Simulation summary

## Cd5Be2O7 [C2]
HSE06 results
theoretical VBM–CBM gap: 1.90 eV

## Ag2CdSiTe3Se [Cm]
HSE06 results
theoretical VBM–CBM gap: 1.14 eV

## Mg3GeS4 [Pm-3m]
HSE06 results
theoretical VBM–CBM gap: 0.00 eV

## LiCuMgSnS4 [I-4]
HSE06+D3 results
theoretical VBM–CBM gap: 2.48 eV

## CsAgTe [Pmma], start: r²SCAN
GW (G0W0@r²SCAN) results
theoretical VBM–CBM gap: 2.95 eV

## KIn9As8Te2 [I-4m2]
r²SCAN+rVV10 results
theoretical VBM–CBM gap: 0.18 eV

## LiAgF4 [I-4]
HSEsol results
theoretical VBM–CBM gap: 4.36 eV

## MgAlBO4 [P21/m]
HSE06 results
theoretical VBM–CBM gap: 6.97 eV

## Cu16Se3S5 [P1]
HSE06 results
theoretical VBM–CBM gap: 0.81 eV

## Si3O3(PO4)2 [P-3c1]
HSE06 results
theoretical VBM–CBM gap: 7.44 eV

## GaBrCl [C2/m]
rev-vdW-DF2 results
theoretical VBM–CBM gap: 2.56 eV

## orthorhombic perovskite NaPaO3
HSE06 results
theoretical VBM–CBM gap: 5.08 eV

## Lu14YAgBi16O48 [P1]
r²SCANh results
theoretical VBM–CBM gap: 1.82 eV

## orthorhombic CsPbBr3 [Pnma]
DD-RSH-CAM with spin-orbit coupling results
theoretical VBM–CBM gap: 2.31 eV

## La3AsTe3 [Pnma]
HSE06 results
theoretical VBM–CBM gap: 0.58 eV

## In4As3P [P-43m]
HSE06 results
theoretical VBM–CBM gap: 0.66 eV

## LaPtGa2 [Cmcm]
r2SCAN results
theoretical VBM–CBM gap: 0.00 eV

## Ag2GeS3 [Cmc21]
HSE06 results
theoretical VBM–CBM gap: 1.65 eV
experiment: band gap 1.98 eV (optical absorption edge)

## RaAg2SiS4 [Ama2]
HSE06 results
theoretical VBM–CBM gap: 2.45 eV

## Na2CaGeO4 [Pmn21]
HSE06 results
theoretical VBM–CBM gap: 4.97 eV

## KSr2Ca2N2ClF2 [R3m]
HSE06 results
theoretical VBM–CBM gap: 2.59 eV

## TlGeCl3 [Pna21]
r²SCAN+rVV10 results
theoretical VBM–CBM gap: 2.94 eV

## NaLiAc2O2Te2 [Pccm]
HSE06 results
theoretical VBM–CBM gap: 3.19 eV

## PtTh2N2 [P-3m1]
HSE06 results
theoretical VBM–CBM gap: 0.92 eV